Simulation summary

[HSE06@PBE] sinoite (Si2N2O): calculated largest energy gap near the Fermi level = 6.397 eV, calculated energy of the lowest unoccupied state relative to the highest occupied state = 6.397 eV
[HSE06@PBE] Zn3SSeTe (P3m1), neutral tellurium-on-sulfur antisite (Te_S), 24-atom simulation cell: calculated largest energy gap near the Fermi level = 1.453 eV, calculated energy of the lowest unoccupied state relative to the highest occupied state = 1.453 eV
[PBE0] potassium tin phosphide KSnP (P63mc), neutral missing tin atom (V_Sn), 24-atom simulation cell: calculated largest energy gap near the Fermi level = 0.473 eV, calculated energy of the lowest unoccupied state relative to the highest occupied state = 0.000 eV, total spin moment per cell = 2 μB, maximum spin magnetic moment on a single atom = 0.271 μB
[r²SCAN] rutile GeO2 (P42/mnm), neutral Ge vacancy, 24-atom cell: calculated largest energy gap near the Fermi level = 1.871 eV, calculated energy of the lowest unoccupied state relative to the highest occupied state = 0.000 eV; vs experiment: undoped GeO2 (rutile, P42/mnm): band gap = 4.68 eV (10 K, optical absorption)
[LAK] Tl2SiF6 (Fm-3m): calculated largest energy gap near the Fermi level = 5.330 eV, calculated energy of the lowest unoccupied state relative to the highest occupied state = 5.330 eV
[PBE0@PBE] GeSi5 (P2/m): calculated largest energy gap near the Fermi level = 1.750 eV, calculated energy of the lowest unoccupied state relative to the highest occupied state = 1.750 eV
[HSE06@PBE] GeSiN2O (Cc), neutral nitrogen interstitial (N_i), 30-atom simulation cell (remark: doubtful): calculated largest energy gap near the Fermi level = 3.449 eV
[HSE06] BiSb3Se3Te3 (Cm), neutral missing tellurium atom (V_Te) (site 3 of 3), 30-atom simulation cell: calculated largest energy gap near the Fermi level = 0.356 eV, calculated energy of the lowest unoccupied state relative to the highest occupied state = 0.356 eV
[PBE+D3] In5P4As (Cm), neutral Cu interstitial, 30-atom cell: calculated largest energy gap near the Fermi level = 0.381 eV, calculated energy of the lowest unoccupied state relative to the highest occupied state = 0.000 eV
[PBE] intermetallic BaMg2Bi2 (P-3m1), potassium-on-barium substitution (K_Ba), 1 out of 6: calculated largest energy gap near the Fermi level = 0.498 eV, calculated energy of the lowest unoccupied state relative to the highest occupied state = 0.000 eV
[PBEsol] aluminum vanadium carbide AlVC2 (P63mc): calculated largest energy gap near the Fermi level = 0.566 eV, calculated energy of the lowest unoccupied state relative to the highest occupied state = 0.566 eV
[HSE06@PBE] lanthanum hafnium tungsten oxide La2HfWO8 (Pc), neutral missing lanthanum atom (V_La) (site 1 of 2), 24-atom simulation cell: calculated largest energy gap near the Fermi level = 2.013 eV, calculated energy of the lowest unoccupied state relative to the highest occupied state = 1.556 eV, total spin moment per cell = 3 μB, maximum spin magnetic moment on a single atom = 0.395 μB
[LDA] wurtzite AlN (P63mc), neutral Al vacancy, 36-atom cell: calculated largest energy gap near the Fermi level = 3.443 eV, calculated energy of the lowest unoccupied state relative to the highest occupied state = 0.317 eV; vs experiment: undoped AlN (wurtzite, P63mc): band gap = 6.2 eV (298 K)
[HSE06@PBE] cubic perovskite BaSnO3: calculated largest energy gap near the Fermi level = 2.508 eV, calculated energy of the lowest unoccupied state relative to the highest occupied state = 2.508 eV; vs experiment: band gap = 2.95 eV (cubic perovskite, single crystal, optical transmission)
[r²SCAN] rubidium cadmium scandium nitride RbCdScN2 (P-4m2), titanium-on-scandium substitution (Ti_Sc), 25% Ti-doped: calculated largest energy gap near the Fermi level = 0.657 eV, calculated energy of the lowest unoccupied state relative to the highest occupied state = 0.000 eV
[WC] InAl2N3 (Cm), neutral N vacancy (site 1 of 6), 36-atom cell: calculated largest energy gap near the Fermi level = 2.327 eV, calculated energy of the lowest unoccupied state relative to the highest occupied state = 0.000 eV
[RPBE] copper gallium aluminum oxide Cu2GaAlO4 (P-3m1): calculated largest energy gap near the Fermi level = 1.281 eV, calculated energy of the lowest unoccupied state relative to the highest occupied state = 1.281 eV; vs experiment: CuAl0.5Ga0.5O2 (alloy, R-3m): band gap = 2.84 eV (optical absorption)
[HSE06@PBE] WSeS (P-6m2), neutral W vacancy (next to 6 S), 36-atom cell: calculated largest energy gap near the Fermi level = 0.699 eV, calculated energy of the lowest unoccupied state relative to the highest occupied state = 0.699 eV; vs experiment: WSeS (P3m1): optical gap = 1.89 eV (film, 1 layer, 4 K, reflectance contrast and photoluminescence)
[PBE0] cesium lithium gallium fluoride Cs2LiGaF6 (P-3m1), neutral missing fluorine atom (V_F), 30-atom simulation cell: calculated largest energy gap near the Fermi level = 4.933 eV, calculated energy of the lowest unoccupied state relative to the highest occupied state = 2.841 eV, total spin moment per cell = 1 μB, maximum spin magnetic moment on a single atom = 0.118 μB
[HSE06@PBE] WMo3S5Se3 (Cm), neutral missing sulfur atom (V_S) (site 2 of 5), 24-atom simulation cell: calculated largest energy gap near the Fermi level = 0.648 eV, calculated energy of the lowest unoccupied state relative to the highest occupied state = 0.648 eV
[GLLB-SC] 2H-WS2: calculated largest energy gap near the Fermi level = 1.604 eV, calculated energy of the lowest unoccupied state relative to the highest occupied state = 1.604 eV; vs experiment: band gap = 1.4 eV (2H, bulk, indirect)
[PBE] hafnium zirconium oxide HfZrO4 (Pc), nitrogen-on-oxygen substitution (N_O) (site 4 of 4), 1 out of 16: calculated largest energy gap near the Fermi level = 2.422 eV, calculated energy of the lowest unoccupied state relative to the highest occupied state = 0.737 eV
[PBE] Al3InP2Sb2 (P1): calculated largest energy gap near the Fermi level = 0.841 eV, calculated energy of the lowest unoccupied state relative to the highest occupied state = 0.841 eV
[PBE] alumotantite (AlTaO4), neutral interstitial hydrogen atom (H_i), 48-atom simulation cell: calculated largest energy gap near the Fermi level = 3.441 eV, calculated energy of the lowest unoccupied state relative to the highest occupied state = 0.000 eV